Simulation summary

crystal & symmetry & system & experimental value & functional & remark & calculated band gap [eV] \\
\hline
SbB4P5 & No. 160 & - & - & MS-B86bl & - & 0.00 \\
Ge2Bi2Te5 & No. 8 & +0.8% biaxial strain in the (100) plane & - & HSE06 & - & 0.41 \\
MgZn2O3 & No. 164 & -0.8% biaxial strain in the (0001) plane & MgZn2O3 (alloy, P63mc): band gap 3.99 eV (film, optical transmission) & PBEsol+U & - & 2.34 \\
HfZr3S3Se5 & Cm & at 2 GPa & - & rev-vdW-DF2 & doubtful: the gap is so narrow that the bands may be crossed or inverted & 0.12 \\